First-principles data

formula & space group & system & expt. & functional & remark & mean atomic volume [Å³/atom] \\
\hline
cubic antiperovskite Sr3GeO & Pm-3m & - & Sr3GeO (Pnma): volume = 25.73 Å³/atom (diffraction) & r²SCAN+D3(BJ) & - & 25 \\
monoclinic Ga₂PN & #8 & - & - & PET-OMAD-S (machine-learned potential) & - & 15 \\
trigonal W₃VSi₂C₆ & #156 & P = 10 GPa & - & mBEEF & - & 11 \\
cubic ZrPtPdZn & #216 & - & - & DFT-PBEsol & - & 16 \\
tetragonal VNb₂W₃ & #123 & - & - & DFT-HSE06 & - & 16 \\
tetragonal Al₂SiS & #122 & - & - & DFT (LDA) & - & 21 \\
tetragonal SrMoIr & #129 & - & - & DFT-r2SCAN & - & 24 \\
LiYS2 & I41/amd & - & - & DFT (LDA) & - & 19 \\
monoclinic Ag₃BiS₂Te₂ & #5 & - & - & PET-OMat-S (machine-learned potential) & - & 30 \\
BaCdGe & P63/mmc & - & volume = 29.99 Å³/atom (diffraction) & DFT-PBEsol & - & 29 \\
tetragonal TaRu₃Si₂ & #123 & - & - & vdW-DF-cx & - & 13 \\
Zr2V3Ir & R-3m & - & - & DFT-HSE06 & - & 16 \\
α-tin monosulfide & - & -2.4% (010) biaxial strain & unstrained SnS (Pnma): volume = 24.54 Å³/atom (diffraction) & vdW-DF-cx & doubtful: it relaxed to a cell whose proportions differ from the given one's by over 8% & 23 \\
rhombohedral Sn₄SSeTe₂ & #160 & - & - & r²SCAN+rVV10+SOC & - & 29 \\
In3AlP3Sb & Pmm2 & - & - & DFT (LDA) & - & 26 \\
tetragonal Cs₂AuCdI & #129 & P = 4 GPa & - & DFT-PBEsol & - & 33 \\